Simulation summary

Compound & Space group & Theory & Result & measured \\
\hline
Na2MgCl4 & Pbam & r²SCAN+rVV10 & ρ$_{calc}$ 2.32 g cm⁻³; E$_{compound}$ − E$_{competing}$ phases 5 meV atom⁻¹; cohesive energy E$_c$ 3.51 eV atom⁻¹ & - \\
Br$_3$Mg$_2$MnP & P3m1 & r2SCAN & average volume per atom 24.5 Å^3/atom & - \\
Ni$_2$S$_6$Zr$_3$ & R3 & r2SCAN & formation energy per atom -1.50 eV atom⁻¹ & - \\
MgSe$_4$Zn$_3$ & P-43m & r2SCAN & formation energy per atom -0.99 eV atom⁻¹ & - \\
Au$_4$In$_3$Sn$_3$ & P3m1 & r2SCAN & formation energy per atom -0.20 eV atom⁻¹ & - \\
F$_4$MnNa & C2/c & r²SCAN+U+rVV10 & ρ$_{calc}$ 3.57 g cm⁻³; E$_{compound}$ − E$_{competing}$ phases 20 meV atom⁻¹ & - \\
AsCrK$_4$P$_2$ & I4/m & r²SCAN+rVV10 & ρ$_{calc}$ 2.63 g cm⁻³; cohesive energy E$_c$ 2.66 eV atom⁻¹; DOS at E$_F$ 0.499 per eV per atom & - \\
FeNaO$_4$V & I-4 & r²SCAN+rVV10 & site magnetic moment (max.) 3.17 Bohr magnetons; saturation magnetization 0.00 T; energetic preference for ferromagnetism over the lowest-lying alternative ordering -24.5 meV per magnetic atom & - \\
PbS$_3$Zr & Pnma & r2SCAN & shear modulus μ 19 GPa; Young's modulus 48 GPa & - \\
Be18Al2SiC11 & P3m1 & diffusion Monte Carlo on cohesion (with LDA's fixed nodes) & E$_{coh}$ (DMC) 5.13 eV atom⁻¹ & - \\
Tl2Pt3S4 & R-3m & HSE06 & calculated band gap E$_g$ 1.81 eV & - \\
AgAuCl$_6$Rb$_2$ & I4/mmm & HSEsol & formation energy per atom -1.15 eV atom⁻¹ & - \\
CrS$_2$ (chromium disulfide) & P2/c & PBE & magnetic moment 0.00 μ_B/atom & - \\
LaHfO$_2$N (lanthanum hafnium oxynitride) & Ima2 & r2SCAN & calculated band gap E$_g$ 2.85 eV & LaHfO2N (Pnma): band gap = 3.35 eV \\
Mg$_3$TeO$_6$ (magnesium orthotellurate) & R-3 & r2SCAN & ε$_∞$ (r2SCAN) 3.12 & - \\
MnO2 & R-3m & r2SCAN & ρ$_{calc}$ 4.40 g cm⁻³; E$_{compound}$ − E$_{competing}$ phases 71 meV atom⁻¹; cohesive energy E$_c$ 4.91 eV atom⁻¹ & MnO2 (phase not stated): cohesive energy = 4.5 eV per atom; MnO2 (pyrolusite, P42/mnm): density = 5.026 g/cm³ (specific gravity) \\
KMg$_2$O$_4$Yb & P4/mmm & r2SCAN & magnetic moment 0.00 μ_B/atom & - \\
GaMgNi$_2$ & Fm-3m & r2SCAN & K$_0$ 138 GPa & - \\
KSrCl3 & R-3 & r²SCAN+rVV10 & ρ$_{calc}$ 2.35 g cm⁻³; E$_{compound}$ − E$_{competing}$ phases 56 meV atom⁻¹; cohesive energy E$_c$ 3.99 eV atom⁻¹ & - \\
TlAlCr2O8 & C2/m & r²SCAN+rVV10 & shear modulus μ 24 GPa; Young's modulus 60 GPa & - \\
AgAs$_2$Cs$_2$O$_7$ & Imm2 & r2SCAN & average volume per atom 25.8 Å^3/atom & - \\
MoNi$_4$Pd$_4$ & I4/mmm & PBE & ρ$_{calc}$ 10.43 g cm⁻³; E$_{compound}$ − E$_{competing}$ phases -8 meV atom⁻¹; cohesive energy E$_c$ 4.53 eV atom⁻¹; DOS at E$_F$ 1.06 per eV per atom & - \\
eta-carbide CCo$_6$W$_6$ & - & r2SCAN & formation energy per atom 0.01 eV atom⁻¹ & - \\
Au$_2$Ho$_6$Ir & P-62m & r2SCAN & average volume per atom 25.0 Å^3/atom & - \\